CdAg₂SiS₃Te (Cm, #8) was studied in PET-MAD-S 1.6 (machine-learned potential), where its atomic volume equals 24 Å³/atom.
Within HSE, Al₂CuCoRh₂Ti₂ (P4̄m2, #115) is found to have an electronic DOS in a window of about ±0.2 eV centered on the Fermi energy of 0.413 states/eV per atom, a DOS spin polarization near E_F of 29.77 % and a highest spin moment of any atom of 1.705 μB.
Within GGA-PBEsol, Pt5PdZn4 (P4/mmm) is found to have an atomic volume of 14 Å³/atom.
Within AM05, LaZn₂Si₂ (P4/mmm, #123) is found to have an atomic volume of 18 Å³/atom.
Within EAM (force field), CuMo₂Ti₃ (P4/mmm, #123) is found to have a Hill shear modulus of 67.26 GPa, a Young's modulus (Voigt–Reuss–Hill average) of 174.9 GPa, a single-crystal elastic constant C11 of 216.6 GPa, a single-crystal elastic constant C12 of 115.3 GPa, a single-crystal elastic constant C13 of 116.1 GPa and a single-crystal elastic constant C33 of 189.8 GPa.
PdFeSe₄ (P2₁/c, #14) was studied in GGA-PBEsol, where its atomic volume equals 17 Å³/atom.
Within LDA (VWN), D03 AlFe₃ (+0.75% uniaxial strain along [110]) is found to have an electronic DOS in a window of about ±0.2 eV centered on the Fermi energy of 1.031 states/eV per atom, a mean carrier speed at the Fermi energy of 2.063 10⁵ m/s, a DOS spin polarization near E_F of -13.34 % and a highest spin moment of any atom of 2.273 μB. In experiments on unstrained AlFe3 (D03, Fm-3m), the ordered moment is 2.14 μB (for Fe, the other Fe site, not Fe1).
Within MACE-MPA-0 (machine-learned potential), Fe₃VTa₄ (I4/mmm, #139) is found to have a formation energy from the elements of -0.1 eV/atom.
Within HSE, ScCu2O4 (I41/a) (on the lattice of GdCu2O4) is found to have an electronic DOS in a window of about ±0.4 eV centered on the Fermi energy of 0.133 states/eV per atom, a DOS spin polarization near E_F of 100 % and a highest spin moment of any atom of 0.523 μB.
AuMgP (P6₃/mmc, #194) was studied in GGA-PBEsol, where its lowest optical phonon frequency at Γ (imaginary shown as negative) equals -105.5 cm-1.
Sn₂STe (Amm2, #38) was studied in DFT-LDA, where its median of the energy distribution of optical transitions equals 1.494 eV.
hcp V (P6₃/mmc, #194) was studied in SCAN (remark: doubtful: it includes the strain energy of another functional's geometry), where its ΔE vs. BCC equals 260.3 meV per atom.
Within GGA-PBEsol, PtMoTi₂ (P4/mmm, #123) is found to have a formation energy from the elements of -0.6 eV/atom.
C₄H₅NO₃ (P2₁2₁2₁, #19) (at 1 GPa) was studied in HSE06+D3, where its atomic volume equals 9 Å³/atom. In experiments on C4H5NO3 (P212121) at ambient pressure, the volume is 9.60 Å³/atom (295 K, diffraction).
Within GGA-PBEsol, Hg2CuTi-type CoMn₂Ge (remark: doubtful) is found to have a unit cell dimension a of 5.648 Å, a density ρ of 8.900 g/cm^3, a mean nearest-neighbour distance of 2.446 Å, a shortest Co–neighbor distance in the first coordination shell of 2.446 Å and a maximum distance from Co to its first-shell neighbors of 2.446 Å. Experimentally, it has a = 5.8 Å (polycrystal, powder XRD).
Pb2STe (P4/mmm) was studied in SevenNet-l3i5 (machine-learned potential), where its bulk modulus B equals 40 GPa.
Within GGA-PBEsol, Ba2SrMoO6 (Fm-3m) is found to have a single-crystal elastic constant C11 of 241.8 GPa, a single-crystal elastic constant C12 of 51.57 GPa and a single-crystal elastic constant C44 of 10.37 GPa.
Within HSE, MoInN₂ (Pmm2, #25) is found to have a calculated band gap E_g of 0.0 eV.
Within HSE, Au₂Se (P3̄m1, #164) is found to have an electronic DOS in a window of about ±0.2 eV centered on the Fermi energy of 0.459 states/eV per atom and a mean carrier speed at the Fermi energy of 9.450 10⁵ m/s.
CsGeBiI₆ (P312, #149) was studied in r²SCAN, where its atomic volume equals 52 Å³/atom.
Cd₂AgCu₃Si₂S₈ (C2, #5) was studied in OFR2 (remark: doubtful: it includes the strain energy of another functional's geometry), where its formation energy from the elements equals -0.6 eV/atom.
Within SevenNet-0 (machine-learned potential), Zr₃O (P6₃22, #182) is found to have a formation energy from the elements of -1.4 eV/atom.
Within GGA-PBEsol, Ti₂WSi₂C₅ (R3m, #160) (at 5 GPa) is found to have an electronic DOS in a window of about ±0.2 eV centered on the Fermi energy of 0.328 states/eV per atom.
Ta₂BiGaO₈ (Cm, #8) (on the lattice of InGaTa2O8) was studied in GGA-PBEsol, where its hole effective mass m_h* harmonically averaged over directions equals 3.134 m₀.
CoAu3 (Pm-3m) (on the lattice of CoPt3) was studied in GGA-PBEsol, where its bulk modulus B equals 296 GPa.
Within HSE, PtPdNi3 (Imm2) (remark: doubtful: it includes the strain energy of another functional's geometry) is found to have a formation energy from the elements of -0.2 eV/atom.
Y3PdZn2 (P4/mmm) (+2.4% uniaxial strain along [001]) was studied in AM05, where its electronic DOS in a window of about ±0.2 eV centered on the Fermi energy equals 0.744 states/eV per atom.
Within GGA-PBEsol, Sn₂InAg₉ (P6̄m2, #187) (+3% biaxial strain in the (0001) plane, other dimensions held) (remark: doubtful) is found to have a total energy per atom referenced to zero strain of 19.22 meV per atom.
Within SOGGA11, Ag₂Ni₄Mg₅Li₇ (Cm, #8) is found to have a calculated band gap E_g of 0.0 eV.
Within HSE12s, AlBN₂ (P6̄m2, #187) is found to have a calculated min. direct gap of 3.898 eV.
Ti₂ZrHfO₈ (P422, #89) was studied in r²SCAN, where its calculated band gap E_g equals 3.4 eV.
NbPt4Se8Te2 (P3m1) (at 1 GPa) was studied in rVV10, where its electronic DOS in a window of about ±0.4 eV centered on the Fermi energy equals 0.395 states/eV per atom.